formula	space group	case	measured	theory	remark	theoretical band gap [eV]
calcium vanadium oxide (CaV2O6)	C2/m, #12	-	-	hybrid DFT (HSE06)	-	4.46
intermetallic TaNb2Mo	Immm, #71	-	-	DFT (LDA)	-	0.00
B1 NaBr	-	-	band gap 7.1 eV	AM05	-	4.19
rhombohedral TiBaO3	-	at 10 GPa	TiBaO3 (tetragonal perovskite) at ambient pressure: band gap 3.2 eV (approximate value)	hybrid DFT (HSE06)	-	3.35
bismuth tin oxide (Bi12SnO20)	I23, #197	-3.6% uniaxial strain along [111], other dimensions held	unstrained Bi12SnO20 (I23): band gap 2.86 eV (powder, 295 K, diffuse reflectance)	hybrid DFT (HSE06)	-	3.51
TiNi3	Fmmm	-	-	vdW-DF3-opt2	-	0.00
Mn4S3Te	Cm, #8	on the lattice of Cd4S3Te	-	PBEsol+DMFT	-	2.04
intermetallic TaW	Cmmm, #65	-	-	DFT (PBEsol)	-	0.00
indium oxide (In2O3)	C2/m, #12	+3% uniaxial strain along [100]	unstrained In2O3 (cubic, Ia-3): band gap 2.8 eV (direct)	DFT (r2SCAN)	-	1.19
intermetallic CsNa2Bi	Pmmn, #59	at 1.5 GPa	-	hybrid DFT (HSE06)	-	0.81
zincblende CuO	-	+2.4% uniaxial strain along [110], other dimensions held	-	HISS	-	0.00
IrAuSn4	P4/mmm	-	-	GAM	-	0.00
Sc2S3	Fddd	-	band gap 2.8 eV	DFT (r2SCAN)	-	1.38
CuLi4NBrCl	Imm2, #44	-0.5% biaxial strain in the (010) plane	-	GW (G0W0@r²SCAN)	-	2.08
ZnAg2SiS4	Pc, #7	+3% biaxial strain in the (010) plane, other dimensions held	unstrained ZnAg2SiS4 (Pc): optical gap 3.28 eV (at an unstated temperature, by diffuse reflectance spectroscopy)	hybrid DFT (HSE06)	-	2.69
Mg4AsPN6	Cm, #8	-	-	hybrid DFT (HSE06)	-	4.49
LiAlS2	R-3m	on the lattice of LiRhS2	-	TPSSh	-	3.24
Na2K2SiO4	C2/m, #12	-	-	GW (G0W0@r²SCAN)	-	2.00
skippenite (Bi2Se2Te)	R-3m, #166	-0.75% biaxial strain in the (0001) plane	unstrained Bi2Se2Te (alloy, R-3m): band gap 0.25 eV (ARPES at 10-80 K)	HSE06+D3(BJ)	-	1.06
SiGe	P6_3mc, #186	-	Si0.5Ge0.5 (alloy, amorphous): optical gap 1.45 eV (film, hydrogenated a-Si,Ge:H, about 50 at.% Ge, glow discharge, Tauc plot)	DFT (PBEsol)	-	0.43
potassium yttrium fluoride (KY2F7)	Cmmm, #65	-	-	DD-r²SCANH+SOC	-	12.21
hafnium titanium oxide (Hf3TiO8)	C2/m, #12	-1.6% biaxial strain in the (001) plane	-	RS-DDH	-	4.61
lanthanum palladium silicide (La2PdSi3)	Pmm2, #25	+1% biaxial strain in the (001) plane	-	hybrid DFT (HSE06)	-	0.00
Cr3Bi2	R-3m	-	-	hybrid DFT (HSE06)	-	0.00
LaRh2SiAs	I4mm	-	-	DFT (r2SCAN)	-	0.00
intermetallic ScRhPt2	P4/mmm, #123	+2% uniaxial strain along [100], other dimensions held	-	hybrid DFT (HSE06)	-	0.00
nickel scandium sulfide (NiSc2S4)	C2/m, #12	-	-	PBEsol+U+SOC	not the ground state	1.18
PbSi4C5	I-4, #82	-	-	DFT (r2SCAN)	-	2.29
intermetallic MgZrPdAl	F-43m, #216	-	-	HSEsol+SOC	-	0.00
Sb2Sc2Se3STe2	Cm, #8	-	-	HSE06+D3(BJ)	-	1.04
TiHfGe2Si2	C2, #5	-	-	rSCAN	-	0.00
ZnHgCdMg2S5	Cm, #8	-	-	AM05+U	-	1.62